DFT results

Q: What does PET-OMat-S (machine-learned potential) give for cubic Hf<sub>3</sub>NbO<sub>8</sub> (space group No. 221) (+3% biaxial strain parallel to (001))?
A: The cell volume per atom is 11.4 Å³/atom.

Q: What does GGA-PBE give for RuSi2 (space group Fm-3m)?
A: The cell length a is 5.679 Å, the theoretical density is 5.701 g cm⁻³, the nearest-neighbor distance averaged over all atoms is 2.459 Å and the min. NN distance for Ru is 2.459 Å.

Q: What does GFN1-xTB (tight binding) give for monoclinic TaNb<sub>3</sub>S<sub>8</sub> (space group No. 10) (+2% biaxial strain parallel to (001))?
A: The theoretical bandgap is 0.00 eV.

Q: What does GGA-PBEsol give for MoTa2CN2 (space group #38) (under +1.2% shear between [001] and [100])?
A: The density of states N(E) averaged over approximately E<sub>F</sub> ± 0.2 eV is 0.181 states/eV per atom, the elastic strain energy is 0.937 meV/atom and the τ<sub>shear</sub> is 2.208 GPa.

Task: estimate the DFT-LDA result for monoclinic Al<sub>8</sub>Se<sub>5</sub>S<sub>3</sub> (space group No. 8) (remark: doubtful: it includes the strain energy of another functional's geometry).
Answer: E<sub>form</sub> -0.78 eV/atom

Q: What does MACE-MPA-0 (machine-learned potential) give for rhombohedral potassium metaarsenite (space group No. 166)?
A: The cell volume per atom is 14.7 Å³/atom.
In experiments on KAsO2 (Pbcm), the volume is 18.03 Å³/atom (diffraction).

Task: estimate the GGA-PBE result for tetragonal Sr<sub>2</sub>ScNbO<sub>6</sub> (space group No. 123) (remark: doubtful).
Answer: electron band mass 0.44 m_0

Task: estimate the GGA-PBEsol result for bcc Fe (space group Im-3m).
Answer: density of states N(E) averaged over approximately E<sub>F</sub> ± 0.2 eV 0.948 states/eV per atom, average band velocity magnitude at E<sub>F</sub> 4.168 10⁵ m/s, spin polarization P close to the Fermi level 44.40 % and maximum spin magnetic moment on a single atom 2.071 μ_B
Experiment gives it an ordered moment of 2.18 μB (for Fe, spin moment, 3d plus 4s, neutron diffraction).

Task: estimate the r2SCAN meta-GGA result for monoclinic SnGeSi<sub>10</sub> (space group No. 8).
Answer: d<sub>min</sub>(Sn–first shell) 2.541 Å and distance from tin to the furthest atom in its first coordination sphere 2.565 Å

Q: What does r2SCAN meta-GGA give for double perovskite Ca<sub>2</sub>TiSiO<sub>6</sub> (+3% biaxial strain parallel to (001))?
A: The electron band mass is 1.19 m_0.

Q: What does GGA-PBE give for orthorhombic SrMgH<sub>4</sub> (space group No. 36)?
A: The wavenumber of the lowest-lying optical phonon at the Brillouin zone centre (negative if imaginary) is 81.31 cm^-1, the one-third of the trace of the high-frequency dielectric tensor is 4.122 and the isotropically averaged refractive index n(λ → ∞) is 2.030.

Q: What does MACE-MPA-0 (machine-learned potential) give for monoclinic Sc<sub>2</sub>InGaO<sub>6</sub> (space group No. 8)?
A: The E<sub>form</sub> is -2.69 eV/atom.

Q: What does r2SCAN meta-GGA give for trigonal InBN<sub>2</sub> (space group No. 156)?
A: The hole conductivity effective mass (directional harmonic mean) is 0.429 m_0.

Task: estimate the GGA-PBE result for trigonal La<sub>2</sub>YLuO<sub>6</sub> (space group No. 156) (-2% biaxial strain parallel to (0001)).
Answer: cell volume per atom 14.6 Å³/atom

Task: estimate the PET-OMat-S (machine-learned potential) result for half-Heusler HfPtGe.
Answer: E<sub>form</sub> -0.97 eV/atom

Task: estimate the DFT-LDA result for hexagonal WPBr (space group No. 187).
Answer: density of states N(E) averaged over approximately E<sub>F</sub> ± 0.2 eV 0.875 states/eV per atom

Q: What does PET-OMat-S (machine-learned potential) give for tetragonal Be<sub>12</sub>Zr (space group No. 139)?
A: The G<sub>VRH</sub> is 123.7 GPa, the polycrystalline Young's modulus (Hill) is 275.2 GPa, the second-order elastic constant C<sub>11</sub> is 340.0 GPa, the second-order elastic constant C<sub>12</sub> is -12.60 GPa, the second-order elastic constant C<sub>13</sub> is 42.21 GPa and the second-order elastic constant C<sub>33</sub> is 243.2 GPa.

Q: What does rev-vdW-DF2 give for trigonal AlBAs<sub>2</sub> (space group No. 156)?
A: The E<sub>form</sub> is 0.21 eV/atom.

Q: What does GGA-PBEsol give for trigonal CaMg<sub>2</sub>AsBi (space group No. 156)?
A: The E<sub>form</sub> is -0.72 eV/atom.

Q: What does GW (G0W0 from PBE) give for tetragonal beryllium monoxide (space group No. 136) (+2% biaxial strain parallel to (001))?
A: The theoretical minimum direct energy gap is 9.662 eV.
In experiments on unstrained BeO (P63mc), the band gap is 10.4 eV.

Q: What does GGA-PBEsol give for CaTiO3 (space group P4mm) (on the lattice of PbTiO3) (remark: doubtful)?
A: The electron band mass is 0.73 m_0.

Q: What does GGA-PBEsol give for cubic monostrontium ruthenate?
A: The density of states N(E) averaged over approximately E<sub>F</sub> ± 0.2 eV is 0.593 states/eV per atom, the spin polarization P close to the Fermi level is 8.35 %, the maximum spin magnetic moment on a single atom is 0.983 μ_B and the ΔE relative to Pnma is 20.78 meV/atom.
As measured, SrRuO3 (perovskite, Pnma) has an ordered moment of 1.4 μB (for Ru, neutron diffraction).

Task: estimate the MACE-MPA-0 (machine-learned potential) result for monoclinic SnCdO<sub>2</sub> (space group No. 8) (Cm ordering, 100% unlike pairs).
Answer: cell volume per atom 19.1 Å³/atom

Task: estimate the WC result for rhombohedral ScInGa<sub>2</sub>O<sub>6</sub> (space group No. 146) (-0.5% biaxial strain parallel to (0001)).
Answer: theoretical minimum direct energy gap 3.221 eV